Computed values

rhombohedral SnRaCl6 (R-3, #148) / DFT-HSE06 / theoretical VBM–CBM gap: 4.1 eV
monoclinic FeTlSe2 (C2/m, #12), -3% uniaxial deformation along [010] / HSE03 (remark: not the ground state; doubtful) / strain energy E_s: 5.948 meV atom⁻¹ / longitudinal stress in uniaxial tension (+) or compression (−): -2.396 GPa
tetragonal ZrSeS (P-4m2, #115), -0.5% uniaxial deformation along [100] / PET-MAD-S 1.6 (machine-learned potential) / atomic volume: 25 Å³ per atom
rhombohedral Zr2Al4C5 (R-3m, #166), under uniaxial strain of +1.5% in the [1-100] direction, other dimensions fixed / DFT (LDA) / mean density of states in a window of roughly ±0.4 eV centred on E_F: 0.174 states/eV per atom
monoclinic Ga2CaSr2As4 (C2/m, #12), lattice fixed to that of Sr2CaIn2As4 / DFT-r2SCAN / average nearest-neighbor distance ⟨d_NN⟩: 2.714 Å / average nearest-neighbor distance at the 4-coordinate Ga site: 2.576 Å
cubic Mg2Si (Fm-3m, #225) / HSE06@PBE / theoretical min. direct gap: 2.563 eV [measured: smallest direct gap 2.17 eV (roughly, at 77 K, by reflectivity)]
Mg3Sn5 (Pmmm) / DFT (LDA) / theoretical VBM–CBM gap: 0.0 eV
Mg4SiGeO8 (F-43m), +0.75% biaxial strain in the (001) plane / DFT-PBEsol / strain energy E_s: 0.963 meV atom⁻¹ / mean in-plane stress σ_∥ (positive = tensile): 2.379 GPa
tetragonal AlBN2 (P-4m2, #115), (110) in-plane biaxial strain of -1.5% / DFT-PBEsol / cell parameter a: 2.790 Å / unit-cell parameter c: 8.100 Å / mass density: 3.467 g/cc / average nearest-neighbor distance ⟨d_NN⟩: 1.702 Å / shortest bond length from N to its first coordination sphere: 1.628 Å / maximum distance from N to its first-shell neighbors: 1.830 Å
monoclinic Al2Cd5 (C2/c, #15) / MGGAC (remark: doubtful) / mean density of states in a window of roughly ±0.4 eV centred on E_F: 0.343 states/eV per atom
tetragonal BiKSe2 (P4/mbm, #127) / DFT-r2SCAN / mass density: 5.635 g/cc / average nearest-neighbor distance ⟨d_NN⟩: 3.018 Å / cell parameter a: 7.828 Å / unit-cell parameter c: 3.905 Å / average nearest-neighbor distance at the 4-coordinate Bi site: 2.874 Å
orthorhombic CuIrWNb (Pmm2, #25) / DFT-HSE06 (remark: doubtful: it includes the strain energy of another functional's geometry) / formation enthalpy: -0.1 eV atom⁻¹